Task: estimate the LDA result for monoclinic ZrO2 (-2% uniaxial strain parallel to [001]).
Answer: volume per atom 11 Å^3/atom
In experiments on unstrained ZrO2 (P21/c), the volume is 11.74 Å³/atom (diffraction).